PBE0 run on cubic BaZrO3 [Pm-3m], +1.5% biaxial strain in the (001) plane finished: calculated minimum vertical band gap = 5.597 eV; vs lab value: unstrained BaZrO3 (cubic perovskite, Pm-3m): smallest direct gap = 4.89 eV (UV-visible transmittance)
GGA-PBEsol run on Ag2AuSn [P3m1] finished: formation energy = 0.06 eV per atom
PBE+D3(BJ) run on 2H-tungsten diselenide, shear strain of +1.5% between the [1-100] and [0001] directions finished: average distance from each atom to its closest neighbor = 2.535 angstrom, minimum distance from W to its nearest neighbors = 2.535 angstrom, longest W bond length in the first coordination shell = 2.537 angstrom
MACE-MPA-0 (machine-learned potential) run on TaMo2Co8Ni [Pmm2] finished: average volume per atom = 11.8 Å3/atom
SevenNet-0+D3(BJ) (machine-learned potential) run on PbGeO4 [No. 65] finished: average volume per atom = 11.9 Å3/atom
HSE06@PBE run on BN [Fmm2] finished: calculated band gap = 4.61 eV; vs lab value: BN (hexagonal, P63/mmc): band gap = 6.0 eV (direct)
GGA-PBE run on SrMg2Sb2 [P-3m1] (remark: without LO-TO splitting) finished: maximum zone-center phonon frequency (no LO-TO splitting) = 234 1/cm
GGA-PBEsol run on Mg2AgCd [No. 225] finished: ρ = 5.925 g/cc, average distance from each atom to its closest neighbor = 2.903 angstrom, unit cell dimension a = 6.705 angstrom, mean Ag-site bond distance (CN = 8) = 2.903 angstrom
HSE06@PBE run on rock-salt zinc oxide [No. 225] finished: calculated minimum vertical band gap = 3.802 eV; vs lab value: ZnO (hexagonal, P63mc): band gap = 3.3 eV
LDA run on AuZnP3 [No. 12], uniaxially strained by +3% along [100] finished: average DOS within approximately ±0.2 eV of the Fermi level = 0.232 states/eV per atom
LDA run on TaTi7Si8 [No. 47] finished: average volume per atom = 14.0 Å3/atom
PET-OMAD-S (machine-learned potential) run on VTiGe2 [No. 65] finished: average volume per atom = 14.7 Å3/atom